Within GGA-PBEsol, Br4 Cu2 Li1 Tl1 (space group I222, No. 23) is found to have an electron band mass of 0.97 m_0.
Within r2SCAN meta-GGA, strontium disilicide (SrSi<sub>2</sub>) (space group P6<sub>3</sub>/mmc, No. 194) is found to have an average volume per atom of 23.2 A^3/atom. As measured, SrSi2 (P4332) has a volume of 23.26 Å³/atom (diffraction).
Within r2SCAN meta-GGA, Hf2 Ru1 (space group P4/mmm, No. 123) is found to have a c-axis resistivity scaling figure of merit (ρ<sub>0λ</sub>) of 21.82 10⁻¹⁶ Ω m².
Within r2SCAN meta-GGA, Li2Ga2Se3Te (space group C2) is found to have a shortest Li nearest-neighbour distance of 2.543 Å and a longest Li bond length in the first coordination shell of 2.745 Å.
Al1 Ir1 Nb6 (space group Pm-3, No. 200) was studied in r2SCAN+SOC, where its average volume per atom equals 17.2 A^3/atom.
Within GGA-PBEsol, Co1 Ni2 Ru1 Si8 (space group P4/mmm, No. 123) is found to have a bulk modulus K of 171 GPa.
Within vdW-DF3-opt1, I6 Mg2 Zn1 (space group C2/m, No. 12) (remark: doubtful: it includes the strain energy of another functional's geometry) is found to have a heat of formation of -1.20 eV/atom.
MgZr2Cu (space group P4mm) was studied in HSE06 hybrid DFT, where its theoretical energy gap equals 0.00 eV.
Within GGA-PBEsol, strontium plumbate (SrPbO<sub>3</sub>) (space group R-3, No. 148) (in the unit cell of BaPbO<sub>3</sub>) (remark: without LO-TO splitting) is found to have a highest optical phonon frequency at Γ of 475 cm-1.
Ag1 Al3 Ti2 (space group Cmmm, No. 65) ((010) plane strained biaxially by +1.5%) was studied in TM, where its average volume per atom equals 16.1 A^3/atom.
S3 Sc5 Se3 Y1 (space group Cm, No. 8) was studied in r2SCAN+rVV10, where its electronic DOS in a window of about ±0.4 eV centered on the Fermi energy equals 0.311 states/eV per atom and its Sc<sub>2</sub>SeS–Y<sub>2</sub>SeS mixing energy (R3m endmembers as reference) equals 20.62 meV atom⁻¹.
Ag1 Ni5 (space group Cmmm, No. 65) was studied in PBEsol+SOC, where its total magnetic moment per atom equals 0.45 Bohr magnetons per atom.
Al1 Cl6 In1 (space group C2, No. 5) ((001) plane strained biaxially by -0.5%) was studied in M06-SX, where its theoretical energy gap equals 5.76 eV.
Ag1 N2 Ti3 (space group P6<sub>3</sub>/mmc, No. 194) was studied in GGA-PBEsol, where its arithmetic mean of the Voigt and Reuss shear moduli equals 78.68 GPa, its E<sub>Hill</sub> equals 206.3 GPa, its C11 equals 337.4 GPa, its C12 equals 97.37 GPa, its C13 equals 119.2 GPa and its C33 equals 290.9 GPa.
cupric oxide (CuO) (space group P4<sub>2</sub>/mmc, No. 131) was studied in GGA-PBEsol, where its ρ(300 K) equals 32.8 micro-ohm cm.
Within r2SCAN meta-GGA, ZrAl2Si (space group I-4m2) is found to have a ρ(300 K) of 33.9 micro-ohm cm.